Computed values

Y3AlO6 (yttrium aluminum oxide) (Cm, No. 8), biaxially strained by +2.4% in the (001) plane; PBEsol; volume: 14.3 Å³ per atom
cuprostibite (dicopper antimonide), -0.5% uniaxial deformation along [110]; AM05; density of states within about 0.2 eV of the Fermi level: 0.283 states/eV per atom; energy relative to the unstrained cell: 0.144 meV/atom; uniaxial stress, positive in tension: -0.467 GPa
Cs2Pb2Br3I3 (Pmmm); r²SCAN; energy of formation: -1.44 eV per atom
Cd2MgPAs (P3m1, No. 156), +1.2% uniaxial deformation along [11-20]; SCAN; energy relative to the unstrained cell: 0.392 meV/atom; uniaxial stress, positive in tension: 0.587 GPa
L12-ordered PtFe3; revPBE; density of states within about 0.2 eV of the Fermi level: 1.079 states/eV per atom; mean Fermi velocity: 2.860 10⁵ m/s; spin polarisation near the Fermi level: -71.82 %; shear modulus (Hill average): 20.01 GPa; Young's modulus (Hill average): 57.84 GPa; elastic constant C11: 181.2 GPa
Cd2Ga2O5 (cadmium gallium oxide) (P-3m1, No. 164); LDA; lowest optical phonon at the zone centre (negative if imaginary): 50.48 cm⁻¹
SnSiGe2 (I-42d, No. 122), biaxially strained by +3% in the (001) plane; PET-OMAD-S (machine-learned potential); energy relative to the unstrained cell: 10.97 meV/atom; mean in-plane stress, positive in tension: 2.341 GPa
PbLa2ZrO6 (lead lanthanum zirconium oxide) (R32, No. 155); PBEsol; mean electron mass: 1.75 electron masses
Nb4CN3 (Pmmm, No. 47); SevenNet-0 (machine-learned potential); volume: 11.2 Å³ per atom
GaSe (P-6m2); GW (G0W0 from PBE); computed band gap: 1.61 eV [experiment: band gap 2.1 eV (layered bulk, photoluminescence)]
Ga2ScIn3N6 (gallium scandium indium nitride) (C2, No. 5); PBEsol; mean electron mass: 0.14 electron masses
PbSi7C4Ge4 (P3m1, No. 156), at 5 gigapascals; GFN1-xTB (tight binding); volume: 16.0 Å³ per atom
PdNiGe (palladium nickel germanide) (P4/nmm, No. 129); SCAN; volume: 13.3 Å³ per atom
Mn5CdSe (manganese cadmium selenide) (P4/mmm, No. 123), biaxially strained by +0.8% in the (001) plane; PBEsol; volume: 14.3 Å³ per atom
intermetallic PtCoNiAl (P4mm, No. 99), using the TiCoNiAl cell parameters; r²SCAN; density of states within about 0.2 eV of the Fermi level: 0.882 states/eV per atom; mean Fermi velocity: 2.832 10⁵ m/s; spin polarisation near the Fermi level: -52.47 %; largest spin moment on one atom: 1.704 μB
manganese monotelluride (P63/mmc, No. 194), at 2 gigapascals; PBEsol; mean Fermi velocity: 2.969 10⁵ m/s; largest spin moment on one atom: 3.352 μB [experiment: MnTe (P63/mmc): ordered moment 4.62 μB (for Mn, at 2 K, by neutron diffraction, on a single crystal)]
MoWS4 (molybdenum tungsten sulfide) (P-6m2, No. 187), biaxially strained by +2% in the (0001) plane; PBE+D3(BJ) (remark: without LO-TO splitting); top optical phonon: 458 cm⁻¹
PbSi5C5Sn (Cm, No. 8); PBEsol; density of states within about 0.4 eV of the Fermi level: 0.177 states/eV per atom
Hf2Ta3N5 (hafnium tantalum nitride) (R-3m, No. 166), using the Hf2W3N5 cell parameters; LAK; density of states within about 0.2 eV of the Fermi level: 0.340 states/eV per atom
W3ReS4Se4 (P3m1), at 4 GPa; optB88-vdW; computed band gap: 0.00 eV
Mn3Co6Zn2Sb (P-3m1); PBEsol; largest spin moment on one atom: 2.845 μB
orthorhombic magnesium germanium nitride, +0.75% uniaxial deformation along [001]; HSE06@PBE; computed smallest direct gap: 4.096 eV [experiment: MgGeN2 (Pna21): band gap 4.28 eV (film, optical transmittance)]
hexagonal La2O3 (P-3m1); PBE (remark: without LO-TO splitting); top optical phonon: 427 cm⁻¹ [experiment: highest zone-centre phonon 408 cm⁻¹ (single crystal, Raman spectroscopy)]
YSc2InN4 (yttrium scandium indium nitride) (I-4m2, No. 119), biaxially strained by -2% in the (001) plane; PBE; computed band gap: 0.75 eV
intermetallic In4Sn (C2/m, No. 12), under biaxial strain of +1.5% in the (001) plane, other dimensions fixed; PBE; computed band gap: 0.00 eV
intermetallic NiSc (Pm-3m, No. 221), biaxially strained by +1.5% in the (001) plane; MACE-MPA-0 (machine-learned potential); lowest optical phonon at the zone centre (negative if imaginary): 162.2 cm⁻¹
intermetallic Co2Cu3Al (Fd-3m, No. 227); PBE; net moment: 0.25 μB per atom
titanium(III) nitride (P63/mmc, No. 194); PBEsol; density of states at the Fermi level: 0.593 states/eV per atom
spinel titanium disulphide, at 2 gigapascals; GFN1-xTB (tight binding); volume: 17.8 Å³ per atom [experiment: TiS2 (C2/m) at ambient pressure: volume 39.12 Å³/atom (diffraction)]
hexagonal-diamond Ge (P63/mmc); PBE; volume: 24.2 Å³ per atom [experiment: Ge (Fd-3m): volume 22.63 Å³/atom (298 K, diffraction)]
NaLiAu2Se2 (sodium lithium gold selenide) (P4mm, No. 99); PBEsol; density: 8.173 g/cm³; mean distance to the nearest neighbour: 2.813 Å; lattice constant a: 4.065 Å; lattice constant c: 7.153 Å; mean distance from the Au site to its 12 nearest neighbours: 2.909 Å
CoNi4Si10 (I4/m), +2% biaxial strain in the (001) plane, other dimensions held; r²SCAN; density of states within about 0.4 eV of the Fermi level: 0.218 states/eV per atom; mean in-plane stress, positive in tension: 6.882 GPa